| Crystal | Space group | Case | Functional | Remark | Result | measured |
|---|---|---|---|---|---|---|
| tetragonal TiVCr2C2 | P4mm | - | PBEsol | - | density of states within about 0.2 eV of the Fermi energy 0.454 states/eV per atom | - |
| monoclinic TaV2ReS8 | P2/m | - | rev-vdW-DF2 | - | formation energy -0.9 eV/atom | - |
| orthorhombic Cu4PdNiSn2 | Pmm2 | - | LDA | doubtful: it includes the strain energy of another functional's geometry | formation energy -0.1 eV/atom | - |
| tetragonal iron (Fe) | I4/mmm | +6.75% shear strain between [100] and [001] | MACE-MPA-0 (machine-learned potential) | doubtful | energy relative to the unstrained structure 17.82 meV atom⁻¹; σ_shear 8.364 GPa | - |
| trigonal Nb2CN | P3m1 | +3.6% uniaxial strain along [1-100], other dimensions held | optB88-vdW | - | density of states within about 0.2 eV of the Fermi energy 0.703 states/eV per atom; avg. Fermi velocity v_F 3.682 10⁵ m/s | - |
| trigonal MnNbAs2 | P-3m1 | -1% biaxial strain in the (0001) plane | r2SCAN | - | density of states within about 0.2 eV of the Fermi energy 0.654 states/eV per atom; avg. Fermi velocity v_F 3.498 10⁵ m/s; degree of spin polarisation around E_F -30.91 %; largest local magnetic moment (spin contribution) 2.943 μB | - |
| orthorhombic TaAlB4 | Pmmm | - | PBE | - | formation energy -0.3 eV/atom | - |
| orthorhombic TiWO5 | Pmn21 | -2.4% biaxial strain in the (001) plane | r2SCAN | - | theoretical E_g 0.7 eV | - |
| In6Se7 | P21/m | +1.6% biaxial strain in the (001) plane | PBEsol | - | cell volume per atom 26 Å³ per atom | unstrained In6Se7 (P21): volume = 25.55 Å³/atom (diffraction) |
| hexagonal zinc tin nitride (ZnSnN2) | P-6m2 | -1% uniaxial strain along [1-100] | PBEsol | - | cell volume per atom 13 Å³ per atom | - |
| antimony telluride (Sb2Te3) | - | 2D form | r2SCAN | doubtful | CBM effective mass 0.11 m₀ | - |
| rhombohedral B6N5P | R3 | -1.2% biaxial strain in the (0001) plane | PET-OMat-S (machine-learned potential) | - | cell volume per atom 7 Å³ per atom | - |
| triclinic CdZn3O4 | P1 | - | SevenNet-0+D3(BJ) (machine-learned potential) | - | cell volume per atom 13 Å³ per atom | - |
| monoclinic AuGaCl4 | C2/m | on the lattice of AuScCl4 | PBE+D3(BJ) | - | average nearest-neighbor distance 2.446 Å; average Ga-site bond length (6 nearest neighbors) 2.437 Å | - |
| cubic ScAl3N4 | P-43m | on the lattice of GaAl3N4 | WC | - | theoretical E_g (direct) 3.742 eV | - |
| tetragonal lutetium niobate (LuNbO4) | P-4m2 | - | HSE03 | - | theoretical E_g (direct) 3.133 eV | - |